Calculated properties

HSE06 hybrid DFT gives a (110)-oriented surface of CoCrO₄ (cobalt(II) chromate) (Cmcm) (4.5 Å film) a surface energy of 0.42 J m⁻².
MACE-MPA-0 (machine-learned potential) gives Au₄Ba₃ (Immm) (remark: without LO-TO splitting) an ω_max(Γ) of 106 cm⁻¹.
HSE06 hybrid DFT predicts that substitutional Sn on the Al site (site 2 of 2) in AlIn₃N₄ (P3m1) (25% Sn) (remark: doubtful) has a total magnetization of the cell of 0.160 μB and a highest spin moment of any atom of 0.047 μB.
HSE06 hybrid DFT predicts that the (010) surface of Ag3Al5 (Cm) (4.4 Å film) has an electronic DOS in a window of about ±0.2 eV centered on the Fermi energy of 0.282 states/eV per atom.
rSCAN predicts that a neutral missing Al atom in Al₃Pd₅ (P6₃/mcm) (32-atom cell) has an electronic DOS in a window of about ±0.4 eV centered on the Fermi energy of 0.364 states/eV per atom.
r2SCAN meta-GGA gives substitutional Bi on the Mg site in MgC₂ (magnesium dicarbide) (P4₂/mnm) (1 in 16) a ΔE_sub of 5.29 eV.
r2SCAN meta-GGA gives Cd₆Mg₂S₃Se₅ (Cm) a cell length a of 28.51 Å, a lattice parameter b of 4.245 Å and a c-axis lattice parameter of 7.352 Å.
r2SCAN meta-GGA predicts that Nd substituting for La in LaCuO3 (Ama2) (1 in 6) has a calculated widest band gap in the vicinity of the Fermi level of 0.634 eV and a calculated energy gap between occupied and unoccupied states of 0.417 eV.
HISS predicts that a (001)-oriented Sn₂MoO₆ surface (P4₂/mnm) (19.4 Å film) has a highest spin moment of any atom of 1.305 μB.
r2SCAN meta-GGA gives a neutral missing N atom (site 4 of 5) in Ga₂In₄N₅As (P1) (24-atom cell, from the pure elements) an energy of formation of 1.16 eV.
r2SCAN meta-GGA predicts that Cd substituting for Mg in MgNi4P2 (P42/mnm) (1 in 4) has a cell length a of 7.005 Å, a c-axis lattice parameter of 3.464 Å, an average distance from the impurity site to the 14 nearest atoms of 2.864 Å and a ΔV/V (per-atom volumes) of 0.967 %.
DFT (PBEsol) predicts that chalcopyrite copper aluminium diselenide has a cell volume per atom of 21.3 Å³ per atom. Experimentally, it has a volume of 21.54 Å³/atom (diffraction).
r2SCAN meta-GGA predicts that Al₇GaSb₈ (Cm) has a cell length a of 14.47 Å, a lattice parameter b of 4.368 Å and a c-axis lattice parameter of 15.11 Å.
r2SCAN+SOC gives a (100)-oriented surface of IrB (iridium monoboride) (P4/nmm) (4.3 Å film) a calculated band gap of 0.00 eV.
r2SCAN meta-GGA predicts that a neutral missing N atom (site 2 of 3) in Al₄N₃P (Pm) (32-atom cell) has a total magnetization of the cell of 1 μB and a highest spin moment of any atom of 0.079 μB.
DFT (PBEsol) gives a (112̄0)-oriented Zn₂PdBa surface (R3m) (8.8 Å film) an electronic DOS in a window of about ±0.2 eV centered on the Fermi energy of 0.606 states/eV per atom.
SCAN+rVV10 gives a (100)-oriented HgPb₂S₃ surface (C2/m) (6.0 Å film) an E_vac − E_CBM of 4.35 eV.
DFT (PBEsol) gives a (101̄0)-oriented SnPtMg surface (P6̄2m) (4.3 Å film) (remark: doubtful: this method may have relaxed the cell to another structure than the given one) an electronic DOS in a window of about ±0.2 eV centered on the Fermi energy of 0.540 states/eV per atom.
r2SCAN+rVV10 predicts that a 2D slab of CoSeS (P3m1) (2 layers) (remark: doubtful) has a work function of 5.61 eV.
r2SCAN+rVV10 gives substitutional Zn on the Ni site in Ni₄ScMg (F4̄3m) (1 in 16) (remark: doubtful: it includes the strain energy of another functional's geometry) a ΔE_sub of -0.06 eV.
DFT (PBEsol) predicts that a neutral missing Ag atom in CuAgO₂ (P6₃/mmc) (32-atom cell, from the pure elements) (remark: doubtful) has an energy of formation of 1.22 eV.
MS-PBEl predicts that a (100)-oriented Ru₂SrGeAs surface (I4mm) (6.3 Å film) has an electronic DOS in a window of about ±0.2 eV centered on the Fermi energy of 0.861 states/eV per atom.
HSE06 hybrid DFT gives the (001) surface of Ba2MgO3 (C2/c) (12.5 Å film) a surface energy of 0.70 J m⁻².
r2SCAN+D4 gives KCsAs₃ (Fmmm) a ΔE_f of -0.53 eV atom⁻¹.
DFT (PBEsol) gives the (11-20) surface of Gd2CCl (R-3m) (3.6 Å film) a net magnetic moment μ of 3.63 Bohr magnetons per atom.
r2SCAN+SOC gives a (010)-oriented RhIrLa₂Mg₄ surface (Amm2) (6.2 Å film) an electronic DOS in a window of about ±0.2 eV centered on the Fermi energy of 0.640 states/eV per atom.
HSE12s gives Hf substituting for Y (next to 8 Mg and 6 Y) in SrMg5Y4 (P4/mmm) (1 in 16) an electronic DOS in a window of about ±0.4 eV centered on the Fermi energy of 0.821 states/eV per atom.
r2SCAN+D3(BJ) predicts that a neutral missing Se atom (site 1 of 6) in GaIn₇Te₂Se₆ (Pm) (32-atom cell) has an average outward displacement of the defect's nearest neighbors of -0.144 Å and a maximum displacement of a host atom from its unrelaxed position of 0.443 Å.
HSE06 hybrid DFT gives P substituting for N (next to 5 Al and 1 Ga) in GaAl2N3 (P4/nmm) (1 in 24) a ΔE_sub of 5.57 eV.
HSE12 gives a (100) surface slab of Tc₂P₃ (about 10 Å thick, with As for the outermost P) a calculated band gap of 0.00 eV.
HSE06 hybrid DFT predicts that the (110) surface of Cu3BiS4 (Pmn21) (9.9 Å film) has an electronic DOS in a window of about ±0.2 eV centered on the Fermi energy of 0.471 states/eV per atom.
TM gives Zr substituting for Ta in TaIrSi (Pnma) (1 in 8) (remark: doubtful: it includes the strain energy of another functional's geometry) a ΔE_sub of -0.89 eV.